[r2SCAN+rVV10] PbTh3Si4O16 (C222): formation enthalpy = -3.22 eV per atom
[RPBE] cubic Laves phase lanthanum dialuminide (Fd-3m), (1 1 1) face: C adsorption energy (RPBE) = 2.33 eV
[G0W0 with the Bethe-Salpeter equation (from r2SCAN)] LiSi2N3 (Cmc2_1) (remark: estimated for the indirect exciton, with the direct one at 7.24 eV): theoretical Eg^opt (G0W0+BSE) = 6.79 eV; vs observed: band gap 6.4 eV (powder)
[DFT-HSE06] Cd2ZnS3 (Cmc2_1): theoretical minimum vertical gap between the valence and conduction bands = 2.54 eV